Simulation summary

formula & space group & system & method & remark & result & lab value \\
\hline
Ti$_5$NbC$_3$N$_3$ & Cm, No. 8 & -1.6% axial strain in the [100] direction & DFT (r2SCAN) & - & lattice constant a 9.966 Å; lattice constant b 3.061 Å; lattice constant c 8.641 Å; density 5.696 g/cm³; mean distance to the nearest neighbour 2.111 Å; shortest distance from C to its first shell of neighbours 2.064 Å & - \\
InAgZr$_2$O$_6$ & I$\bar{4}$2m, No. 121 & - & DFT (r2SCAN) & - & mean electron effective mass 0.33 electron masses & - \\
Y$_2$Sc$_2$AlN$_5$ & Cm, No. 8 & -2.4% axial strain in the [100] direction & PET-MAD-S 1.6+D3(BJ) (machine-learned potential) & - & energy relative to the unstrained cell 7.469 meV/atom; uniaxial stress, positive in tension -8.350 GPa & - \\
Al$_4$TeSe$_2$S & P3m1, No. 156 & - & SevenNet-l3i5+D3(BJ) (machine-learned potential) & - & shear modulus (Hill average) 13.02 GPa; Young's modulus (Hill average) 34.27 GPa; elastic constant C11 72.34 GPa; elastic constant C12 26.50 GPa; elastic constant C13 14.62 GPa; elastic constant C33 40.13 GPa & - \\
B$_3$P$_2$As & I$\bar{4}$m2, No. 119 & - & DFT-LDA & - & volume 12.0 Å³ per atom & - \\
LiI & Fm-3m & at 1 GPa & DFT (PBEsol) & - & mean electronic relative permittivity 4.465; long-wavelength refractive index (mean over directions) 2.113; birefringence (extraordinary less ordinary index) 0.000 & LiI (Fm-3m) at ambient pressure: electronic permittivity 3.8 (tabulated), refractive index 1.955 (at 589 nm, 298 K) \\
Co$_2$AgCu & R3m, No. 160 & biaxially strained by +1% in the (0001) plane & SevenNet-0 (machine-learned potential) & - & volume 13.1 Å³ per atom & - \\
Ge2ZrTiO6 & I4mm & - & SCAN & - & hole mass (harmonic mean over directions) 0.681 m_e & - \\
HfZr$_2$NbO$_8$ & Pmm2, No. 25 & - & DFT (PBE) & - & computed band gap 0.00 eV & - \\
W$_4$SeS$_7$ & R3m, No. 160 & (0001)-plane biaxial strain: +1%, cell clamped out of plane & PBE+D3(BJ) & - & static dielectric constant 12.1 & - \\
Na$_2$ScTe$_2$F & Cmmm, No. 65 & - & DFT (PBE) & - & formation energy -1.53 eV per atom & - \\
HfGeSi4N8 & Pm & +2.4% biaxial strain in the (001) plane & DFT (PBEsol) & - & mean electron effective mass 0.67 electron masses & - \\
Mn$_3$CuAs$_2$ & P4mm, No. 99 & - & DFT (PBEsol) & - & density of states within about 0.2 eV of the Fermi level 0.634 states/eV per atom; spin polarisation near the Fermi level -50.55 %; largest spin moment on one atom 3.066 μB & - \\
α-PbO2-type SnO2 & Pbcn & +1% biaxial strain in the (010) plane & PET-MAD-S 1.6 (machine-learned potential) & - & volume 12.0 Å³ per atom & unstrained SnO2 (P42/mnm): volume 11.92 Å³/atom (diffraction) \\
Cd$_2$Zn$_3$S$_4$Se & R3m, No. 160 & at a pressure of 1 GPa & DFT (r2SCAN) & - & volume 22.1 Å³ per atom & - \\
Pb2SnTiO6 & R3m & - & DFT (PBEsol) & - & density 8.676 g/cm³; mean distance to the nearest neighbour 2.070 Å; lattice constant a 5.666 Å; lattice constant c 13.98 Å; shortest distance from Pb to another atom 2.464 Å & - \\
MoTe$_2$ & - & nanosheet & DFT (PBEsol) & - & electron affinity 3.75 eV & - \\
NiWMo$_2$ & Cmm2, No. 35 & +1.6% axial strain in the [100] direction & DFT (PBEsol) & - & lattice constant a 3.270 Å; lattice constant b 4.193 Å; lattice constant c 8.330 Å; density 12.63 g/cm³; mean distance to the nearest neighbour 2.561 Å; shortest distance from Ni to its first shell of neighbours 2.526 Å & - \\
ZrNiGe$_2$ & Pmn2$_1$, No. 31 & biaxially strained by +1% in the (001) plane & DFT (PBE) & - & volume 16.8 Å³ per atom & - \\
SnSe & Cmcm, No. 63 & - & LDA (VWN) & doubtful & hole mass (harmonic mean over directions) 0.125 m_e & SnSe (orthorhombic, distorted NaCl, Pnma): hole mass 0.15 m_e \\
CuAgCl$_2$ & P4/mmm, No. 123 & - & DFT (PBE) & - & volume 19.8 Å³ per atom & - \\
Ga$_2$PAs & R3m, No. 160 & - & PET-OMat-S (machine-learned potential) & - & lowest optical phonon at the zone centre (negative if imaginary) 49.23 cm⁻¹ & - \\
Sb2SeTe2 & - & sheet & hybrid DFT (HSE06) & - & computed smallest direct gap 1.234 eV & - \\
rock-salt SrS & - & - & DFT (r2SCAN) & - & volume 27.6 Å³ per atom & volume 27.27 Å³/atom (diffraction) \\